{"formula": "MoSSe", "sg": "#164", "case": "+1.5% strain applied along the [0001] axis", "xc": "GW (G₀W₀@LDA)", "remark": "doubtful", "calculated direct band gap [eV]": 2.022}
{"formula": "ordered PtS1.4Se0.6", "sg": "#156", "case": "-1.6% strain applied along the [1-100] axis", "xc": "HSE06@PBE", "remark": "doubtful: the k-points may have missed a band edge, or a crossing of bands", "calculated direct band gap [eV]": 1.113}
{"formula": "ClGaTe", "case": "sheet", "xc": "PBE+D3(BJ)", "calculated direct band gap [eV]": 2.359}
{"formula": "ordered Mg0.5Zn0.5O", "sg": "#8", "case": "+1% (100) biaxial strain", "measured": "Mg0.5Zn0.5O (alloy, P63mc): band gap = 4.5 eV (film)", "xc": "r²SCAN+rVV10", "calculated direct band gap [eV]": 2.504}
{"formula": "Li2TaNbO6", "sg": "R-3", "case": "at 5 GPa", "xc": "HSE06@PBE", "calculated direct band gap [eV]": 4.919}
{"formula": "β-tridymite O2Si", "sg": "#194", "case": "+1.6% equibiaxial strain in (10-10), other strain components zero", "measured": "unstrained O2Si (P42/mnm): optical gap = 8.75 eV (single crystal, 290 K, optical absorption threshold)", "xc": "LDA", "calculated direct band gap [eV]": 6.123}
{"formula": "Sn4Ge4Se7Te", "sg": "Pm", "case": "+3% uniaxial strain along [100]", "xc": "HSE06@PBE", "calculated direct band gap [eV]": 1.236}
{"formula": "O7Sb2Si", "sg": "#176", "xc": "PBEsol+D3", "calculated direct band gap [eV]": 1.780}